Computed values

Calculations on Sr₂NiOsO₆ [P4/mmm] with PET-OMat-S (machine-learned potential) yield a frequency of the lowest Γ-point optical mode (negative values denote imaginary frequencies) of -117.9 cm^-1.
Calculations on CsPbSnBr₅ [Fmmm] with LDA yield a frequency of the lowest Γ-point optical mode (negative values denote imaginary frequencies) of 32.57 cm^-1.
With PBEsol, we obtain for ordered MgS₀.₅Se₀.₅ [R3m] a frequency of the lowest Γ-point optical mode (negative values denote imaginary frequencies) of 65.31 cm^-1.
With SevenNet-l3i5+D3(BJ) (machine-learned potential), we obtain for LiBiSCl₂ [Cmcm] a frequency of the lowest Γ-point optical mode (negative values denote imaginary frequencies) of 34.30 cm^-1.
Calculations on TiAl2 [Cmmm] (-1.2% biaxial strain in the (001) plane) with PET-OMAD-S (machine-learned potential) yield a frequency of the lowest Γ-point optical mode (negative values denote imaginary frequencies) of 222.9 cm^-1.
In the lab, SiC (P63mc) shows an electronic permittivity of 6.51 (in the basal plane, long-wavelength limit of Cauchy fit to measured indices) and a refractive index of 2.6686 (2H, at 500 nm). In the lab, SiC (moissanite, P63mc) shows a size of the birefringence of 0.043 (synthetic). With PBEsol, we obtain for 2H-SiC a frequency of the lowest Γ-point optical mode (negative values denote imaginary frequencies) of 253.4 cm^-1, an ε∞ (isotropic average) of 7.128, a directionally averaged long-wavelength refractive index of 2.670 and an optical anisotropy Δn (ne − no) of 0.070.
Calculations on ordered PbZr₀.₅Hf₀.₅O₃ [I4mm] with SevenNet-l3i5 (machine-learned potential) yield a frequency of the lowest Γ-point optical mode (negative values denote imaginary frequencies) of -50.42 cm^-1.
With PET-OMat-S (machine-learned potential), we obtain for V₄ZrN₅ [R-3m] a frequency of the lowest Γ-point optical mode (negative values denote imaginary frequencies) of 109.7 cm^-1.